First-principles data

C5H5NO3S (P21/c, #14), at 2 GPa / r2SCAN+D3(BJ) / volume 8.8 A^3/atom [lab value: C5H5NO3S (P21/c) at ambient pressure: volume = 10.26 Å³/atom (298 K, diffraction)]